Calculated properties

[r2SCAN+D3(BJ)] C5H4O3 (space group No. 14): reciprocal of the direction-averaged inverse hole effective mass = 8.758 m₀
[rVV10] C9H5F3MoO3 (space group No. 1), at p = 2 GPa: calculated band gap = 2.84 eV
[HSE06] BaCu3O4 (barium copper oxide) (space group No. 65), uniaxial strain ε = +2.25% along [001] (remark: doubtful): calculated band gap = 2.64 eV
[optB86b-vdW] CoNi5 (space group P4/mmm) (remark: doubtful: it includes the strain energy of another functional's geometry): ΔHf = 0.00 eV per atom
[PET-OMat-S (machine-learned potential)] LaIrPb2 intermetallic (space group No. 63): cell volume per atom = 27.6 Å3/atom
[evGW0@r2SCAN] C4H5NO3 (space group P212121): calculated smallest valence-to-conduction band gap at the same k-point = 8.022 eV
[BEEF-vdW] CrPt4Cu3 intermetallic (space group No. 139): calculated band gap = 0.00 eV
[PET-OMAD-S (machine-learned potential)] Au4Ga3Sb3 (gold gallium antimonide) (space group No. 156): lowest zone-center optical phonon frequency (negative if imaginary) = 13.92 cm^-1
[PBEsol] FeCo4Ga3 (space group R-3m): cell volume per atom = 11.3 Å3/atom
[r2SCAN] ZrCo5Al2 intermetallic (space group No. 166), using the VCo5Al2 cell parameters (remark: doubtful): density of states within about 0.2 eV of the Fermi energy = 0.487 states/eV per atom, spin polarisation of the electronic states near the Fermi level = -24.17 %, highest spin magnetic moment among all atomic sites = 2.124 Bohr magnetons
[BEEF-vdW] Co2Ru2Ni3 (space group R3m): density of states within about 0.2 eV of the Fermi energy = 1.384 states/eV per atom, spin polarisation of the electronic states near the Fermi level = -41.84 %, highest spin magnetic moment among all atomic sites = 1.724 Bohr magnetons
[r2SCAN+D3(BJ)] C16H12N8O2 (space group No. 2): calculated band gap = 2.19 eV
[r2SCAN+SOC] K3NaS2Se2Zr (space group No. 35): cell volume per atom = 52.6 Å3/atom
[PBEsol] Al3B2N3P2 (space group No. 160): ΔHf = -0.56 eV per atom
[LDA] Cl4S2Sc4SeTe (space group No. 8): reciprocal of the direction-averaged inverse hole effective mass = 0.623 m₀
[r2SCAN] Co3CuAl4 intermetallic (space group No. 123): cell volume per atom = 11.7 Å3/atom
[PBEsol] Pb2ZrTiO6 (lead zirconium titanium oxide) (space group No. 25): average electronic part of the relative permittivity = 6.538, n_avg (long-wavelength limit, mean over directions) = 2.557, lowest zone-center optical phonon frequency (negative if imaginary) = 16.21 cm^-1 [experiment: PbZr0.5Ti0.5O3 (alloy, P4mm): refractive index 2.54 (film, ellipsometry at 633 nm); PbZr0.5Ti0.5O3 (perovskite, P4mm): electronic permittivity 5.64 (film, spectroscopic ellipsometry)]
[TASK] Al3As3BSb (space group No. 156): calculated band gap = 0.00 eV
[PET-OMat-S (machine-learned potential)] As6Ga4In3Sb (space group No. 8), ε_biax = -1% in the (001) plane: cell volume per atom = 26.7 Å3/atom
[TPSS] Cu3Au-type InNi3, spin-unpolarized (remark: doubtful: it includes the strain energy of another functional's geometry): total energy relative to the FM-initialised calculation = 9.82 meV per Ni atom
[rev-vdW-DF2] As2Se5 (space group No. 12): cell volume per atom = 25.2 Å3/atom
[rMS-RPBEl] Co4PtNi4 intermetallic (space group No. 139): net magnetic moment μ = 1.15 μB per atom
[TM] HfRhP (hafnium rhodium phosphide) (space group No. 62): density of states within about 0.4 eV of the Fermi energy = 0.224 states/eV per atom
[HSE06] Mo7RhNi2 intermetallic (space group No. 156): cell volume per atom = 14.4 Å3/atom